Calculated properties

When NaLaAg2Zn2 [Cm] (+1.6% uniaxial strain along [010]) is calculated with DFT (PBEsol), the a is 10.34 Å, the length of lattice vector b is 4.738 Å, the unit-cell edge length c is 7.233 Å, the theoretical density is 6.572 g cm⁻³, the average nearest-neighbour interatomic distance is 2.762 Å and the min. La–1NN distance is 3.069 Å. We ran DFT-LDA on HfWO5 [Pmn2_1] (+0.5% (010) biaxial strain) and found that its a is 3.831 Å, its length of lattice vector b is 3.862 Å, its unit-cell edge length c is 13.19 Å, its theoretical density is 7.527 g cm⁻³, its average nearest-neighbour interatomic distance is 1.888 Å and its min. W–1NN distance is 1.780 Å. When Mn3TeO6 [R-3] is calculated with DFT (PBE) (remark: not the ground state), the a is 8.939 Å, the unit-cell edge length c is 10.85 Å, the theoretical density is 5.155 g cm⁻³ and the average nearest-neighbour interatomic distance is 2.010 Å. Experimentally, it has a = 8.868, c = 10.673 Å (trigonal corundum-related, Mg3TeO6 type, 300 K, powder diffraction) and a density of 5.31 g/cm³ (Mg3TeO6 type, X-ray density). When Ba3NiNb2O9 [P-3m1] is calculated with PBE+U, the a is 5.828 Å and the unit-cell edge length c is 7.159 Å. When Ba3NiNb2O9 (P-3m1) is measured, a = 5.751 Å (powder).